Computed values

Y3Ca3As2PS3 (Cm, no. 8) | PET-MAD-S 1.6 (machine-learned potential) | bulk modulus: 61 GPa
MoTa7 (I4/mmm, no. 139) | PBEsol | bulk modulus: 215 GPa
Mo2Ti (P-3m1, no. 164) | PET-MAD-S 1.6 (machine-learned potential) | bulk modulus: 178 GPa
Sc5Au4In (P4/mmm) | PET-MAD-S 1.6 (machine-learned potential) | bulk modulus: 91 GPa
Ni4MnSi5Ge (Cm, no. 8) | MACE-MPA-0 (machine-learned potential) | bulk modulus: 132 GPa
ZnP2 (zinc diphosphide) (Pna21, no. 33) | PBEsol+D3(BJ) | bulk modulus: 84 GPa; vs measured: ZnP2 (P43212): bulk modulus 62.91 GPa (listed as experimental)
ZnPt4Fe (P4/mmm, no. 123) | MACE-MPA-0 (machine-learned potential) | bulk modulus: 216 GPa
ordered Sc0.2In0.8N (I4/m, no. 87) | PBEsol | bulk modulus: 185 GPa
InCs3F4 (R3m, no. 160) | PBEsol | bulk modulus: 21 GPa
MoVTi3C5 (Cm, no. 8) | PBEsol | bulk modulus: 301 GPa
Cu6TaTi2 (P6/mmm, no. 191) | PBEsol | bulk modulus: 169 GPa
NiPdSb (F-43m, no. 216) | PBEsol | bulk modulus: 145 GPa